Y$_{2}$C$_{2}$N$_{4}$O in C2/c by MACE-MPA-0 (machine-learned potential) (remark: without LO-TO splitting) -> highest Γ-point phonon frequency 2041 cm⁻¹
LiV$_{2}$O$_{4}$ in P2$_{1}$/m by DFT (PBEsol) -> total magnetic moment per atom 0.43 μB per atom
ordered Hf$_{0.25}$Ti$_{0.75}$O$_{2}$ in C222 by r2SCAN meta-GGA -> unit-cell parameter a 5.409 Å, b lattice parameter 9.873 Å, cell parameter along the c axis 5.416 Å, density 5.168 g/cm3, average nearest-neighbor distance ⟨d$_{NN}$⟩ 1.941 Å
IrCuAl$_{2}$ in P4mm by DFT-LDA -> mean density of states in a window of roughly ±0.2 eV centred on E$_{F}$ 0.416 states/eV per atom, avg. Fermi velocity v$_{F}$ 4.208 10⁵ m/s
Al$_{3}$P$_{2}$As in P3m1, under biaxial strain of -2.4% in the (0001) plane by DFT (PBEsol) (remark: without LO-TO splitting) -> highest Γ-point phonon frequency 446 cm⁻¹
KScTi$_{2}$O$_{6}$ in Pmm2 by DFT (PBEsol) -> ΔH$_{f}$ -3.02 eV/atom
cotunnite (PbCl$_{2}$), -1.6% [100] uniaxial strain by DFT (PBE) -> theoretical minimum direct band gap 4.019 eV; vs measured: PbCl2 (Pnma): band gap 4.86 eV (probably a direct gap, at an unstated temperature, from optical spectra, on microcrystals embedded in NaCl)
GaSc$_{3}$O$_{6}$ in R3 by optB88-vdW -> average volume per atom 11.4 A^3/atom
NdOBr in Cmme, +1.5% uniaxial strain along [100] by DFT (PBEsol) -> total magnetic moment per atom 0.00 μB per atom
Sr$_{2}$MnNiO$_{5}$ in Ima2 by r2SCAN meta-GGA -> maximum local spin moment 3.430 Bohr magnetons
CdS in P6$_{3}$mc, with the lattice vectors of CdSe by mBJ -> electron effective mass 0.25 m₀; vs measured: unstrained CdS (wurtzite, P63mc): electron mass 0.21 m_e (300 K)
Al$_{3}$SbAs$_{2}$ in P3m1, under biaxial strain of -4.5% in the (0001) plane by DFT (PBE) (remark: without LO-TO splitting) -> highest Γ-point phonon frequency 381 cm⁻¹
CuInO$_{2}$ in Pna2$_{1}$, under 8 GPa by DFT (PBE) -> theoretical minimum direct band gap 0.719 eV
rutile VO2 in P42/mnm, -3.6% uniaxial strain along [001], other dimensions held by DFT (PBE) -> total magnetic moment per atom 0.32 μB per atom
CuGe$_{3}$Te$_{4}$ in Cmmm, -0.8% [001] uniaxial strain by DFT (PBE) -> theoretical bandgap 0.00 eV
TaWTe4 in P-6m2 by PET-MAD-S 1.6 (machine-learned potential) (remark: doubtful: it includes the strain energy of another functional's geometry) -> ΔH$_{f}$ -0.23 eV/atom
HfTa$_{2}$NbO$_{8}$ in Imm2, under biaxial strain of +0.8% in the (100) plane by MACE-MPA-0 (machine-learned potential) -> strain energy E$_{s}$ 2.355 meV per atom, mean in-plane normal stress in the tension-positive convention 3.800 GPa
CdMgTe2 in P3m1 by PW91 (remark: doubtful: it includes the strain energy of another functional's geometry) -> ΔH$_{f}$ -0.68 eV/atom
Ti$_{4}$S$_{4}$Te$_{3}$Se, two-dimensional (2D) nanosheet by DFT (PBE) -> work function φ 4.70 eV
ordered W$_{0.75}$Mo$_{0.25}$O$_{3}$ in P4/mmm, under biaxial strain of +0.5% in the (001) plane by DFT (PBEsol) -> average volume per atom 13.9 A^3/atom
BaSi$_{2}$ in P4$_{3}$32 by DFT (PBE) -> E − E(Pnma) 13.28 meV per atom
Si$_{2}$N$_{2}$O in Cmc2$_{1}$ by PET-OMat-S+D3(BJ) (machine-learned potential) -> isotropic shear modulus μ (Hill approximation) 89.80 GPa, Young's modulus (Voigt–Reuss–Hill average) 207.1 GPa; vs measured: shear modulus 100 GPa (ceramic, 99.6% dense), Young's modulus 220 GPa (ceramic, hot-pressed)
Rb2TlSbCl6 in Fm-3m by DFT (PBEsol) -> average volume per atom 34.3 A^3/atom
W3TiS2Se6 in Pm by GFN1-xTB (tight binding) -> mean density of states in a window of roughly ±0.4 eV centred on E$_{F}$ 0.375 states/eV per atom
AlSbO$_{4}$ in P3$_{1}$21 by LAK (remark: doubtful: it includes the strain energy of another functional's geometry) -> ΔH$_{f}$ -2.20 eV/atom
TiVGa$_{5}$ in Pmc2$_{1}$, under biaxial strain of +2% in the (010) plane by PET-OMAD-S (machine-learned potential) -> average volume per atom 15.9 A^3/atom
PbGeAs$_{2}$, two-dimensional (2D) nanosheet, with the lattice vectors of PbSiAs$_{2}$ by PBE+D3(BJ) -> mean density of states in a window of roughly ±0.2 eV centred on E$_{F}$ 0.182 states/eV per atom
Ba$_{2}$HgZnO$_{4}$ in P4/mmm, under biaxial strain of -1% in the (001) plane by MACE-MPA-0 (machine-learned potential) -> strain energy E$_{s}$ 1.664 meV per atom, mean in-plane normal stress in the tension-positive convention -1.402 GPa
SrTiO3 in Amm2 by rev-vdW-DF2 -> average volume per atom 12.2 A^3/atom; vs measured: SrTiO3 (Pm-3m): volume 11.91 Å³/atom (diffraction)
Co9S8 in Fm-3m, +1% biaxial strain in the (001) plane by r2SCAN meta-GGA -> mean density of states in a window of roughly ±0.4 eV centred on E$_{F}$ 0.428 states/eV per atom, strain energy E$_{s}$ 2.080 meV per atom, mean in-plane normal stress in the tension-positive convention 2.597 GPa
Mg$_{2}$SiGeN$_{4}$ in Pc, (010) in-plane biaxial strain of +1.5%, no out-of-plane cell relaxation by PBE+D3 -> strain energy E$_{s}$ 5.797 meV per atom, mean in-plane normal stress in the tension-positive convention 5.176 GPa
CaSi2 in I41/amd, on the lattice of LaSi2 by DFT (PBEsol) -> average nearest-neighbor distance ⟨d$_{NN}$⟩ 2.594 Å, ⟨d⟩ from the Ca site to its 12 NNs 3.204 Å